{"formula": "CoNiNa₂O₄", "sg": "No. 74", "xc": "r2SCAN meta-GGA", "remark": "the magnetic order is undecided", "largest atomic moment [μB]": 1.02, "magnetisation [T]": 0.16, "lead of parallel spins over the best other order [meV per magnetic atom]": 4}
{"formula": "In₂GeTe (102) surface", "sg": "No. 122", "xc": "r2SCAN+rVV10", "surface energy [J/m2]": 0.60}
{"formula": "Be₃Ni₈Mn₂Th₄Si₃As₄N₄", "sg": "No. 139", "xc": "r2SCAN meta-GGA", "volume [Å³/atom]": 14.5}
{"formula": "SnMg₃P₂Se₂", "sg": "No. 31", "xc": "r2SCAN+rVV10", "net moment [μB/atom]": 0.00}
{"formula": "MnLiAs", "sg": "No. 129", "xc": "r2SCAN+rVV10", "largest atomic moment [μB]": 4.03, "magnetisation [T]": 0.00, "size of the spin polarisation at Fermi level [%]": 0.00, "lead of parallel spins over the best other order [meV per magnetic atom]": -272, "expt.": "ordered moment 3.72 μB (for Mn, at 1.6 K, by neutron diffraction, on a powder)"}
{"formula": "Co₄Mn₂SiAs (102) surface", "sg": "No. 141", "xc": "r2SCAN meta-GGA", "surface energy [J/m2]": 2.00}
{"formula": "TaRu₂CrBa₂NaKO₁₂", "sg": "No. 67", "xc": "HSE06 hybrid DFT", "calculated least direct gap [eV]": 0.44}
{"formula": "GaIr₄Mn", "sg": "No. 187", "xc": "r2SCAN meta-GGA", "gain of a non-collinear order over the lowest collinear one [meV per magnetic atom]": 7.4, "gain of a non-collinear order with the crystal held [meV per magnetic atom]": 7.5, "gain of a non-coplanar order over the lowest flat or collinear one [meV per magnetic atom]": 0.0, "gain of the lowest order found, collinear or not, over the try's own [meV per magnetic atom]": 14.7, "angle between the nearest spins that lie on no one line [°]": 120, "net moment per magnetic atom with spins free to turn [μB]": 0.00}